First-principles data

Formula; Symmetry; System; Theory; Remark; Result; observed
NaKRbF₃; #44; -; DFT (r2SCAN); -; "density ρ 2.999 g cm⁻³; average nearest-neighbor distance 2.383 Å; avg. distance from Na to its 5 NNs 2.314 Å; avg. distance from K to its 5 NNs 2.502 Å"; -
Al₃CuCoIr; #99; -; DFT (r2SCAN); -; volume per atom 12.6 Å3/atom; -
D019 Co₃Mo; -; -; DFT-PBEsol; -; "near-Fermi-level density of states (DOS, window half-width ≈ 0.2 eV) 0.823 states/eV per atom; degree of spin polarisation around EF 0.78 %; highest spin moment of any atom 0.315 μ_B"; -
WTiSi₂O₈; #44; -; DFT-PBEsol; doubtful: the cell and its end members may not have kept one structure; formation energy referenced to the I41md phases of WSiO₄ and TiSiO₄ -8.648 meV atom⁻¹; -
ordered Mg₀.₂₅Cd₀.₅Hg₀.₂₅O; #160; -; DFT (r2SCAN); -; formation energy from the elements -1.32 eV atom⁻¹; -
Cr₂ZrSiC₄; #156; -; DFT (r2SCAN); doubtful: the average over energy may be far from the value at the Fermi level itself, and can even change the other way; near-Fermi-level density of states (DOS, window half-width ≈ 0.2 eV) 0.394 states/eV per atom; -
hcp titanium; -; (101̄0) biaxial strain, ε = -1.2%; EAM (force field); -; minimum optical phonon frequency ω_min at the Γ point (imaginary modes negative) 143.5 1/cm; -
Al₅GaP₅Sb; #156; -; DFT (r2SCAN); -; "density ρ 3.052 g cm⁻³; average nearest-neighbor distance 2.389 Å; cell parameter a 3.948 Å; lattice parameter c 19.40 Å; average nearest-neighbor distance at the 4-coordinate P site 2.394 Å"; -
Zn₂PN₃; #36; (010) biaxial strain, ε = +1%; DFT-PBEsol; -; "minimum optical phonon frequency ω_min at the Γ point (imaginary modes negative) 127.3 1/cm; average high-frequency dielectric constant 5.495; directionally averaged long-wavelength refractive index 2.344"; -
ordered CaSn₀.₅Ge₀.₅S₂; #10; -; hybrid DFT (HSE06); -; calculated VBM–CBM gap 1.78 eV; -
Hf₃SiO₈; #121; -; PET-OMAD-S (machine-learned potential); -; minimum optical phonon frequency ω_min at the Γ point (imaginary modes negative) 92.30 1/cm; -
ordered Cd₀.₂₅Zn₀.₇₅S₀.₇₅Te₀.₂₅; #8; -; DFT-PBEsol; doubtful: the gap is so narrow that the bands may be inverted; CBM effective mass 0.12 m0; -
AlPt₂La; #166; -; DFT-PBEsol; -; "(ρλ)_avg over directions 13.53 10⁻¹⁶ Ω m²; ρλ figure of merit for basal-plane transport 12.28 10⁻¹⁶ Ω m²; ρ × λ parallel to the c axis 16.99 10⁻¹⁶ Ω m²; Poisson's ratio (Hill) 0.347; longitudinal sound speed in the polycrystalline material 3.776 km s⁻¹; polycrystalline shear wave velocity 1.826 km s⁻¹"; -
TaIrGe; F-43m; -; hybrid DFT (HSE06); -; calculated VBM–CBM gap 1.65 eV; band gap = 1.64 eV (cubic half-Heusler (LiAlSi-type), ceramic, 300 K, UV-vis diffuse reflectance)
hexagonal zirconium monoxide; -; sheared by +1.8% between the [0001] and [11̄00] axes; DFT (r2SCAN); -; "near-Fermi-level density of states (DOS, window half-width ≈ 0.2 eV) 0.030 states/eV per atom; strain-induced change in total energy 1.803 meV atom⁻¹; σ_shear 2.493 GPa"; -
CdNaCs₂F₆; #225; -; WC; -; near-Fermi-level density of states (DOS, window half-width ≈ 0.2 eV) 0.857 states/eV per atom; -
TiP₂O₆F₂; #164; (0001) biaxial strain, ε = -0.75%; rVV10; -; minimum optical phonon frequency ω_min at the Γ point (imaginary modes negative) -82.22 1/cm; -
Be5Se2Te3; I-4m2; at 6 GPa; sX-LDA; -; calculated min. direct gap 2.065 eV; -
RuWVTa; #99; -; RPA@r2SCAN; -; formation energy from the elements -0.25 eV atom⁻¹; -
LaCsTe₂O₈; #164; -; HSE06+BSE; doubtful; "electron–hole binding energy of the lowest direct excitonic state 2.360 eV; lowest bright exciton energy 2.482 eV"; -
La₂MgSc; #25; -; DFT (r2SCAN); -; "near-Fermi-level density of states (DOS, window half-width ≈ 0.2 eV) 1.345 states/eV per atom; average band velocity magnitude at EF 2.396 10⁵ m/s; unscreened plasma energy averaged over polarisation directions 3.320 eV; (ρλ)_avg over directions 14.46 10⁻¹⁶ Ω m²"; -
ZnCdMgTe₃; #160; -; AM05; -; CBM effective mass 0.11 m0; -
B2 potassium hydride; -; (001) biaxial strain, ε = +2.4%; DFT-PBEsol; -; static k value 12.7; -
hexagonal Sb2Te; P-3m1; -0.75% biaxial strain in the (10-10) plane; rVV10; -; minimum optical phonon frequency ω_min at the Γ point (imaginary modes negative) 26.85 1/cm; -